{"compound": "GeSc2Se2Te2", "space_group": "Imm2", "method": "PET-OMat-S (machine-learned potential)", "volume [Å³ per atom]": 26.8}
{"compound": "HgSTe5Zn5", "space_group": "Cm", "method": "PBE", "hole mass (harmonic mean over directions) [m_e]": 0.157}
{"compound": "A-La2O3", "method": "PET-OMat-S+D3(BJ) (machine-learned potential)", "lowest optical phonon at the zone centre (negative if imaginary) [cm⁻¹]": 100.8}
{"compound": "Ge6Si5Sn", "space_group": "Pmm2", "method": "PBEsol", "volume [Å³ per atom]": 22.3}
{"compound": "GeSi", "space_group": "P1", "method": "AM05", "volume [Å³ per atom]": 19.4}
{"compound": "HgMgSe2", "space_group": "P3m1", "method": "HSE06", "calculated band gap [eV]": 1.16}
{"compound": "In4Te2SeS", "space_group": "P3m1", "system": "P3m1 order with 25% unlike pairs", "method": "HSE06@PBE", "remark": "doubtful: the gap is so narrow that the bands may be crossed or inverted", "calculated band gap [eV]": 0.12}
{"compound": "Mg3O8Zn5", "space_group": "C2", "method": "PBE", "lattice constant a [Å]": 7.914, "lattice constant b [Å]": 7.928, "lattice constant c [Å]": 6.564, "density [g/cm³]": 4.256, "mean distance to the nearest neighbour [Å]": 1.968, "β of the conventional cell [°]": 90.01}
{"compound": "MnCoSn2O6", "space_group": "R3", "system": "-1.2% biaxial strain in the (0001) plane", "method": "PBEsol", "density of states within about 0.2 eV of the Fermi level [states/eV per atom]": 0.605, "spin polarisation near the Fermi level [%]": 97.00, "largest spin moment on one atom [μB]": 4.194, "energy relative to the unstrained cell [meV/atom]": 3.070, "mean in-plane stress, positive in tension [GPa]": -3.443}
{"compound": "O2Ti-II", "method": "PW91", "remark": "doubtful", "electron effective mass [electron masses]": 2.03, "lab value": "O2Ti (anatase, I41/amd): electron mass 1 m_e (single crystal)"}
{"compound": "HfN2Ti", "space_group": "P-3m1", "system": "in the HfMoN2 lattice", "method": "PBE", "density of states at the Fermi level [states/eV per atom]": 0.561, "mean Fermi velocity [10⁵ m/s]": 4.036}
{"compound": "MoO6W", "space_group": "P4mm", "system": "at 3 gigapascals", "method": "LDA", "lowest optical phonon at the zone centre (negative if imaginary) [cm⁻¹]": -781.2}
{"compound": "wurtzite SZn", "system": "+2.4% uniaxial deformation along [11-20]", "method": "PBEsol", "mean transverse strain [%]": -0.721}
{"compound": "CaMgO2", "space_group": "R-3m", "system": "biaxially strained by -2% in the (11-20) plane", "method": "rigid-ion Morse (force field)", "volume [Å³ per atom]": 11.3}
{"compound": "wurtzite CdTe", "method": "PW91", "lowest optical phonon at the zone centre (negative if imaginary) [cm⁻¹]": 28.46}
{"compound": "GaN4Sc3", "space_group": "R-3m", "method": "PBEsol", "lowest optical phonon at the zone centre (negative if imaginary) [cm⁻¹]": 108.5, "mean electronic relative permittivity": 10.31}
{"compound": "CdTe6Zn5", "space_group": "C222", "method": "MACE-MPA-0 (machine-learned potential)", "shear modulus (Hill average) [GPa]": 23.12, "Young's modulus (Hill average) [GPa]": 60.35, "Poisson's ratio (Hill average)": 0.305, "longitudinal speed of sound in a polycrystal [km/s]": 3.682, "transverse speed of sound in a polycrystal [km/s]": 1.951, "elastic Debye temperature [K]": 215.2}
{"compound": "CdSeTeZn", "space_group": "R3m", "system": "biaxially strained by -2.4% in the (10-10) plane", "method": "PBE", "remark": "without LO-TO splitting", "highest zone-center phonon [cm⁻¹]": 193}
{"compound": "rock-salt OYb", "method": "PBE", "static dielectric constant": 17.6}
{"compound": "CdZnTe2", "space_group": "R3m", "system": "-1% uniaxial strain along [11-20]", "method": "MACE-MPA-0 (machine-learned potential)", "energy relative to the unstrained cell [meV/atom]": 0.436, "uniaxial stress, positive in tension [GPa]": -0.422}
{"compound": "beta-Ge3N4", "space_group": "P63/m", "system": "-3.6% biaxial strain in the (0001) plane", "method": "PET-OMAD-S (machine-learned potential)", "energy relative to the unstrained cell [meV/atom]": 40.83, "mean in-plane stress, positive in tension [GPa]": -14.98}
{"compound": "FeB-type SiTi", "system": "+1% uniaxial deformation along [010]", "method": "LDA", "calculated band gap [eV]": 0.00, "lab value": "unstrained SiTi (Pnma): band gap 0 eV (metallic, no gap)"}
{"compound": "CCo2", "space_group": "Pnnm", "method": "PBE", "lattice constant a [Å]": 4.359, "lattice constant b [Å]": 4.362, "lattice constant c [Å]": 2.873, "density [g/cm³]": 7.896, "mean distance to the nearest neighbour [Å]": 1.898, "shortest distance from C to its first shell of neighbours [Å]": 1.898, "lab value": "a = 4.371, b = 4.447, c = 2.897 Å (diffraction, on the paper's own axes), density 7.76 g/cm³"}
{"compound": "C2GeSn3", "space_group": "I-4m2", "method": "LDA", "density of states within about 0.2 eV of the Fermi level [states/eV per atom]": 0.319}
{"compound": "ThCr2Si2-type Co2PrSi2", "system": "biaxially strained by -1.6% in the (001) plane", "method": "CHGNet 0.3.0 (machine-learned potential)", "energy relative to the unstrained cell [meV/atom]": 3.487, "mean in-plane stress, positive in tension [GPa]": -2.205}
{"compound": "BiBrTe", "space_group": "Pnma", "method": "LDA", "hole mass (harmonic mean over directions) [m_e]": 1.798}
{"compound": "SSeW", "space_group": "R3m", "system": "at 2 gigapascals", "method": "PBE+D3(BJ)", "change in volume [%]": -3.308}
{"compound": "Sn5C3Ge2", "space_group": "P3m1", "method": "optB88-vdW", "formation energy [eV per atom]": 0.62}
{"compound": "CaF6Sr2", "space_group": "Immm", "system": "biaxially strained by +3.6% in the (001) plane", "method": "PBEsol", "longest distance from F to its first shell of neighbours [Å]": 3.125, "strain normal to the (001) plane [%]": -2.885}
{"compound": "PbTiO3", "space_group": "P4mm", "method": "GW (G0W0 from PBEsol)", "calculated band gap [eV]": 3.54}
{"compound": "Mg2STe2Zn", "space_group": "P3m1", "method": "MACE-MPA-0+D3(BJ) (machine-learned potential)", "remark": "without LO-TO splitting", "highest zone-center phonon [cm⁻¹]": 357}
{"compound": "AlBi2GaO6", "space_group": "R-3", "system": "at 15 gigapascals", "method": "PBE", "lattice constant a [Å]": 5.383, "lattice constant c [Å]": 12.83, "density [g/cm³]": 9.452, "mean distance to the nearest neighbour [Å]": 1.980, "mean distance from the Bi site to its 3 nearest neighbours [Å]": 2.350}